{"formula": "RbLiTaNbO6", "sg": "R3m", "xc": "GGA-PBEsol", "density [g/cm³]": 5.987, "mean distance to the nearest neighbour [Å]": 2.002, "lattice constant a [Å]": 5.621, "lattice constant c [Å]": 14.06, "mean distance from the Rb site to its 12 nearest neighbours [Å]": 2.834}
{"formula": "GaB3P4", "sg": "Imm2", "case": "at 3 GPa", "xc": "r2SCAN+rVV10", "lattice constant a [Å]": 3.326, "lattice constant b [Å]": 13.42, "lattice constant c [Å]": 5.884, "density [g/cm³]": 2.860, "mean distance to the nearest neighbour [Å]": 1.897, "mean distance from the P site to its first shell of neighbours [Å]": 1.897}
{"formula": "CdInAlO4", "sg": "Imma", "case": "(001) biaxial strain, ε = -2.4%", "xc": "GGA-PBE", "calculated band gap [eV]": 1.48}
{"formula": "LaFe4P12", "sg": "Im-3", "case": "(001) biaxial strain, ε = -1%", "xc": "GGA-PBEsol", "energy relative to the unstrained cell [meV/atom]": 3.582, "mean in-plane stress, positive in tension [GPa]": -4.219}
{"formula": "Mg2GaAl3O8", "sg": "Cm", "case": "+1.5% uniaxial strain along [010]", "xc": "GGA-PBEsol", "lattice constant a [Å]": 16.85, "lattice constant b [Å]": 3.160, "lattice constant c [Å]": 5.346, "density [g/cm³]": 3.843, "mean distance to the nearest neighbour [Å]": 1.903, "shortest distance from Al to its first shell of neighbours [Å]": 1.762}
{"formula": "HfTaN2", "sg": "P-6m2", "xc": "SCAN", "density of states within about 0.2 eV of the Fermi level [states/eV per atom]": 0.313, "mean Fermi velocity [10⁵ m/s]": 5.057}
{"formula": "Rb2MnSe2", "sg": "Ibam", "xc": "rVV10", "net magnetic moment [μB/atom]": 1.00}
{"formula": "TaIrO4", "sg": "P21/c", "xc": "GGA-PBEsol", "density [g/cm³]": 11.92, "mean distance to the nearest neighbour [Å]": 2.015, "lattice constant a [Å]": 4.984, "lattice constant b [Å]": 4.935, "lattice constant c [Å]": 4.954, "β of the conventional cell [°]": 90.04}
{"formula": "WMoSi4", "sg": "C2/m", "case": "+2% biaxial strain in the (001) plane", "xc": "TPSS", "density of states within about 0.2 eV of the Fermi level [states/eV per atom]": 0.098}
{"formula": "CoCl2", "case": "2D form", "xc": "HSE", "electron affinity [eV]": 4.46}
{"formula": "NbWS4", "case": "2D form", "xc": "RPBE", "work function [eV]": 5.82}
{"formula": "Ga4AsP3", "sg": "P-43m", "case": "uniaxial [110] strain of +2.4%", "xc": "GGA-PBE", "hole mass (harmonic mean over directions) [m_e]": 0.154, "energy relative to the unstrained cell [meV/atom]": 4.409, "uniaxial stress, positive in tension [GPa]": 2.797}
{"formula": "Sn3GeS4Se4", "sg": "P-3m1", "xc": "PET-OMAD-S+D3(BJ) (machine-learned potential)", "elastic constant C44 [GPa]": 15.86, "Poisson's ratio (Hill average)": 0.278}
{"formula": "Si", "sg": "Pm-3m", "case": "under 5 GPa", "xc": "MACE-MPA-0 (machine-learned potential)", "volume [Å³/atom]": 15.3, "experiment": "Si (Fd-3m) at ambient pressure: volume = 20.02 Å³/atom (298 K, diffraction)"}
{"formula": "Zn3STe2", "sg": "I-4m2", "xc": "Stillinger-Weber (force field)", "volume [Å³/atom]": 25.5}
{"formula": "double perovskite Ba2ZnMoO6", "xc": "vdW-DF-cx", "calculated band gap [eV]": 2.26}
{"formula": "MnFeNi2", "sg": "Imm2", "case": "(001) biaxial strain, ε = +1%", "xc": "GGA-PBEsol", "lattice constant a [Å]": 3.521, "lattice constant b [Å]": 3.522, "lattice constant c [Å]": 6.920, "density [g/cm³]": 8.830, "mean distance to the nearest neighbour [Å]": 2.449, "shortest distance from Mn to its first shell of neighbours [Å]": 2.442}
{"formula": "Sr2TiPbO6", "sg": "Fm-3m", "xc": "PBE+U", "calculated smallest direct gap [eV]": 1.667}
{"formula": "Ba2AuInCl8", "sg": "P4mm", "xc": "GGA-PBE", "density of states within about 0.4 eV of the Fermi level [states/eV per atom]": 0.118}
{"formula": "RuOCl2", "case": "2D form", "xc": "GGA-PBEsol", "work function [eV]": 5.76}
{"formula": "rutile ZnF2", "xc": "HSE03", "calculated band gap [eV]": 5.76, "experiment": "band gap = 7.0 eV"}
{"formula": "Mg3Zn5Te8", "sg": "Pm", "xc": "MACE-MPA-0+D3(BJ) (machine-learned potential)", "formation energy [eV/atom]": -0.48}
{"formula": "In2Al3PAs4", "sg": "Cm", "xc": "GGA-PBE", "remark": "doubtful", "mean electronic relative permittivity": 11.05, "long-wavelength refractive index (mean over directions)": 3.324}
{"formula": "SrPbTi2O6", "sg": "Fm-3m", "xc": "RPBE", "mean electron effective mass [m_e]": 0.65}
{"formula": "SrHgPBr", "sg": "Pmm2", "case": "+2% uniaxial strain along [010]", "xc": "PBE+D3(BJ)", "lowest optical phonon at the zone centre (negative if imaginary) [cm⁻¹]": 38.76}
{"formula": "MgCd2SeTe2", "sg": "Cm", "case": "+1.5% uniaxial strain along [010]", "xc": "GGA-PBEsol", "remark": "doubtful", "mean electronic relative permittivity": 7.327, "long-wavelength refractive index (mean over directions)": 2.707}
{"formula": "SnGeSi14", "sg": "Amm2", "xc": "r²SCAN", "remark": "doubtful: it includes the strain energy of another functional's geometry", "formation energy [eV/atom]": 0.04}
{"formula": "Sn3CGe2", "sg": "P3m1", "xc": "GGA-PBEsol", "bulk modulus [GPa]": 64}
{"formula": "Y3InN4", "sg": "Cmmm", "xc": "PW91", "remark": "doubtful: it includes the strain energy of another functional's geometry", "formation energy [eV/atom]": -1.23}
{"formula": "Ga2AlInO6", "sg": "R3", "xc": "MACE-MPA-0 (machine-learned potential)", "bulk modulus [GPa]": 184}
{"formula": "Ba2GeO4", "sg": "I4/mmm", "xc": "PET-MAD-S 1.6 (machine-learned potential)", "volume [Å³/atom]": 14.9}
{"formula": "Ga5PAs4", "sg": "R3m", "case": "+1% (0001) biaxial strain, out-of-plane dimension fixed", "xc": "GGA-PBE", "calculated band gap [eV]": 0.24, "experiment": "unstrained GaP0.2As0.8 (alloy, F-43m): band gap = 1.65 eV (300 K, direct, electroreflectance)"}